First-principles data

| Compound | Symmetry | System | Theory | Remark | Theoretical direct gap Eg,dir [eV] | experiment |
|---|---|---|---|---|---|---|
| HfSTe | P6_3mc | - | r2SCAN+rVV10 | doubtful: the gap is so narrow that the bands may be crossed or inverted | 0.786 | - |
| ZnMgRb2STe2 | Cm | - | HSE06 | - | 2.977 | - |
| CdZnSSe | R3m | on the lattice of HgZnSSe | HSE06 | - | 2.159 | Cd0.5Zn0.5S0.5Se0.5 (wurtzite, P63mc): band gap 2.43 eV (film, 300 K, optical transmission) |
| YCd2SbO6 | R3 | on the lattice of YCd2BiO6 | HSE06 | - | 3.225 | - |
| Zn2MgS2Se | P3m1 | biaxially strained by -0.5% in the (0001) plane | PBEsol | - | 1.734 | - |
| Al2GaN3 | P6_3mc | ε_biax = +1% in the (0001) plane, all other strains zero | HSE06 | - | 4.460 | Al2GaN3 (alloy, P63mc): band gap 4.87 eV (film, optical transmittance and reflectance) |
| elemental fluorine (F) | C2/m | - | r2SCAN-L | - | 2.948 | - |
| cobalt tribromide (CoBr3) | C2/m | at the lattice parameters of RhBr3 | evGW0@r2SCAN | - | 2.807 | - |